First-principles data

W₃MoO₁₂ in I4mm, +0.5% biaxial strain in the (001) plane by HSE06@PBE -> computed minimum direct band gap 1.991 eV
GaSbO₄ in P3₁21, on the lattice of GaAsO4 by PBEsol+D3 -> computed minimum direct band gap 2.008 eV
GaAlAs₂ in Cm by HSE06@PBE -> computed minimum direct band gap 1.824 eV
ZrO₂ in P4₂/nmc by DFT-LDA -> computed minimum direct band gap 4.011 eV; vs lab value: ZrO2 (tetragonal, P42/nmc): smallest direct gap = 5.87 eV (film, nanostructure, 5 nm layers in Al2O3 nanolaminate, Al2O3 absorption subtracted, optical transmission and reflection)
Al₂AsSb in C222, -4.5% uniaxial strain along [100] by GGA-PBEsol -> computed minimum direct band gap 0.966 eV
CdHgZn3S5 in R3m, +1.6% biaxial strain in the (0001) plane by HSEsol -> computed minimum direct band gap 1.673 eV
Li₂TaVSe₆ in R3 by GGA-PBE -> computed minimum direct band gap 0.583 eV
Cd₃Zn₃STe₅ in Cm, -1.5% biaxial strain in the (001) plane, other dimensions held by HSE06@PBE -> computed minimum direct band gap 1.493 eV
hexagonal CsMgCl3 in P63/mmc, -4.5% biaxial strain in the (0001) plane, other dimensions held by HSE -> computed minimum direct band gap 6.775 eV; vs lab value: unstrained CsMgCl3 (P63/mmc): band gap = 8.5 eV
LaScAl₂O₆ in Imm2 by WC -> computed minimum direct band gap 3.656 eV
Bi2O2Se in I4/mmm by RPBE -> computed minimum direct band gap 1.152 eV
rock-salt AgCl in Fm3̄m by RPBE -> computed minimum direct band gap 2.855 eV; vs lab value: smallest direct gap = 5.1 eV (roughly, at an unstated temperature, from the absorption edge)
Sc₂AlN₃ in P3̄m1, +2% uniaxial strain along [11-20], other dimensions held by HSE -> computed minimum direct band gap 2.486 eV
YGaAl₆O₁₂ in P1 by HSE03 -> computed minimum direct band gap 5.471 eV
In4P3As in Cm by HSE06@PBE -> computed minimum direct band gap 1.054 eV
Y₆ScInN₈ in C2/m, +3.6% shear strain between [001] and [010] by GGA-PBE -> computed minimum direct band gap 0.699 eV